Calculated properties

When ReCoP (Pnma) is calculated with r2SCAN+rVV10, the largest atom-resolved magnetic moment is 0.81 μB, the saturation magnetization is 0.32 T, the absolute DOS spin polarization at E$_F$ is 7 % and the FM stabilisation energy against the most favourable competing order is 15 meV per magnetic atom.

When Nb2Fe4Co7 (R-3m) is calculated with DFT (PBE), the largest atom-resolved magnetic moment is 2.76 μB, the saturation magnetization is 1.27 T, the absolute DOS spin polarization at E$_F$ is 35 % and the FM stabilisation energy against the most favourable competing order is 64 meV per magnetic atom.

When TiVF$_6$ (P-1) is calculated with r2SCAN+U, the largest atom-resolved magnetic moment is 1.59 μB, the saturation magnetization is 0.32 T and the FM stabilisation energy against the most favourable competing order is 2.3 meV per magnetic atom.

When FeMoO4·H2O (C2/c, no. 15) is calculated with r2SCAN+U, the largest atom-resolved magnetic moment is 3.40 μB, the saturation magnetization is 0.00 T and the FM stabilisation energy against the most favourable competing order is -6 meV per magnetic atom.

When Ba2 Cu1 O6 Te1 (C2/m) is calculated with r2SCAN+rVV10, the largest atom-resolved magnetic moment is 0.65 μB, the saturation magnetization is 0.00 T and the FM stabilisation energy against the most favourable competing order is -9 meV per magnetic atom.

When MnScO$_3$ (R3) is calculated with DFT (r2SCAN), the largest atom-resolved magnetic moment is 3.84 μB, the saturation magnetization is 0.86 T and the FM stabilisation energy against the most favourable competing order is 2.4 meV per magnetic atom. In experiments on MnScO3 (hexagonal YMnO3 type, P63cm), the ordered moment is 4 μB (for Mn, approximate, neutron diffraction).

When KGdSnTe4 (P21) is calculated with r2SCAN+rVV10 (remark: the magnetic order is undecided), the largest atom-resolved magnetic moment is 7.05 μB, the saturation magnetization is 0.00 T and the FM stabilisation energy against the most favourable competing order is 0.0 meV per magnetic atom.

We ran r2SCAN+U on CoMnFe$_4$O$_8$ (F-43m) and found that its largest atom-resolved magnetic moment is 3.99 μB, its saturation magnetization is 0.91 T and its FM stabilisation energy against the most favourable competing order is -136 meV per magnetic atom. Experimentally, Co0.5Mn0.5Fe2O4 (Fd-3m) has a saturation moment per atom of 0.53 μB (nanostructure, 4.2 K, VSM to 12 T).

We ran r2SCAN+rVV10 on cubic double perovskite Cs$_2$AgCrBr$_6$ and found that its largest atom-resolved magnetic moment is 2.91 μB, its saturation magnetization is 0.00 T and its FM stabilisation energy against the most favourable competing order is -7 meV per magnetic atom.

We ran r2SCAN+U on Fe1 H1 Mo1 O5 (C2/c) and found that its largest atom-resolved magnetic moment is 4.02 μB, its saturation magnetization is 0.00 T and its FM stabilisation energy against the most favourable competing order is -96 meV per magnetic atom.

We ran r2SCAN+U on Ag$_2$Fe$_3$O$_2$F$_7$ (P4/mmm) and found that its largest atom-resolved magnetic moment is 3.92 μB, its saturation magnetization is 0.00 T and its FM stabilisation energy against the most favourable competing order is -210.5 meV per magnetic atom.

When Eu$_3$(PO$_4$)$_2$ (R-3m) is calculated with DFT (r2SCAN), the largest atom-resolved magnetic moment is 6.82 μB, the saturation magnetization is 1.48 T and the FM stabilisation energy against the most favourable competing order is 2 meV per magnetic atom.

When BeMn$_4$S$_5$ (P3m1) is calculated with DFT (r2SCAN), the largest atom-resolved magnetic moment is 4.09 μB, the saturation magnetization is 0.00 T and the FM stabilisation energy against the most favourable competing order is -203 meV per magnetic atom.

We ran r2SCAN+U on MnV4O5 (P-1) and found that its largest atom-resolved magnetic moment is 4.18 μB, its saturation magnetization is 0.00 T and its FM stabilisation energy against the most favourable competing order is -250 meV per magnetic atom.

We ran r2SCAN+U on quadruple perovskite CaCu$_3$Fe$_4$O$_{12}$ (Im-3) and found that its largest atom-resolved magnetic moment is 3.82 μB, its saturation magnetization is 0.00 T, its absolute DOS spin polarization at E$_F$ is 0.0 % and its FM stabilisation energy against the most favourable competing order is -31 meV per magnetic atom.

We ran r2SCAN+U on KNa$_2$Ni$_3$O$_6$ (C2/m) and found that its largest atom-resolved magnetic moment is 1.05 μB, its saturation magnetization is 0.00 T and its FM stabilisation energy against the most favourable competing order is -5 meV per magnetic atom.